DFT results

| formula | space group | system | functional | remark | result | measured |
|---|---|---|---|---|---|---|
| silica (SiO$_2$) | P2$_1$/c | - | GGA-PBEsol | - | computed smallest direct gap 5.558 eV | SiO2 (P42/mnm): optical gap 8.75 eV (single crystal, 290 K, optical absorption threshold) |
| (101)-oriented Li$_6$S$_2$Se surface | I4/mmm | 15.8 Å thick film | HSE | - | computed smallest direct gap 4.386 eV | - |
| (100)-oriented BaSiTe$_3$ surface | P-1 | 11.3 Å thick film | HSE | - | computed smallest direct gap 1.908 eV | - |
| (001)-oriented antiferroelectric potassium cyanide surface | - | 10.5 Å thick film | HSE | - | computed smallest direct gap 6.628 eV | - |
| LiAgSO4 | I-4 | (100) surface, 12.7 Å film | HSE | - | computed smallest direct gap 4.711 eV | - |
| (010)-oriented ordered Cd$_{0.8}$Hg$_{0.2}$Te surface | Cm | 4.6 Å thick film | WC | - | computed smallest direct gap 2.067 eV | bulk Cd0.8Hg0.2Te (alloy, F-43m): band gap 1.05 eV (300 K, optical transmission) |
| (010)-oriented Al$_3$AsB$_2$P$_4$ surface | Cm | 3.6 Å thick film | r²SCAN | - | computed smallest direct gap 2.033 eV | - |
| ordered Hf$_{0.5}$Ti$_{0.5}$SSe | Pm | 2D form, layer number N = 1 | r2SCAN+D3(BJ) | - | computed smallest direct gap 0.444 eV | - |
| (110)-oriented chalcopyrite CdSb$_2$Si surface | - | 6.7 Å thick film | HISS | - | computed smallest direct gap 0.653 eV | - |
| STeW | R3m | - | HISS | - | computed smallest direct gap 2.213 eV; hole mass (harmonic mean over directions) 0.690 m_e | - |
| (010)-oriented As$_2$Au$_4$Ba surface | C2/m | 13.2 Å thick film | r²SCAN | doubtful: the gap is so narrow that the bands may be crossed or inverted | computed smallest direct gap 0.171 eV | - |
| (010)-oriented ordered Cs$_{0.4}$Li$_{0.6}$At surface | C2/m | 9.6 Å thick film | HSEsol | - | computed smallest direct gap 3.853 eV | - |